YIn2GaN4 in P3m1 / GGA-PBEsol / formation enthalpy: -0.4 eV per atom
RbAlPH in P63mc, -3% (0001) biaxial strain / LDA (remark: without LO-TO splitting) / highest Γ-point phonon frequency: 1695 cm^-1
SnSiGe2 in R3m, at 0.5 GPa / HSE (remark: doubtful) / computed band gap: 0.3 eV
C49 TiSi2 in Cmcm / GGA-PBEsol / formation enthalpy: -0.7 eV per atom; vs experiment: TiSi2 (Fddd): formation enthalpy -171 kJ/mol (solute-solvent drop calorimetry)
MgZn3O4 in P-43m, -4.5% [001] uniaxial strain / MACE-MPA-0 (machine-learned potential) / E(ε) − E(0): 4.230 meV per atom / σ_uniaxial (tensile > 0): -2.179 GPa
Ca2HgZnSe4 in R3m / r²SCAN / computed band gap: 1.0 eV
LaNiGa in P-6m2 / GGA-PBEsol / lowest zone-center optical phonon frequency (negative if imaginary): 112.4 cm^-1
Sc3Pd2Ni in P4/mmm, -1% [110] uniaxial strain / r²SCAN / length of lattice vector a: 3.209 Å / c: 9.933 Å / ρ_calc: 6.596 g/cm³ / ⟨dNN⟩: 2.775 Å / minimum first-shell distance around Sc: 2.732 Å / d_max from Sc to its first coordination shell: 3.424 Å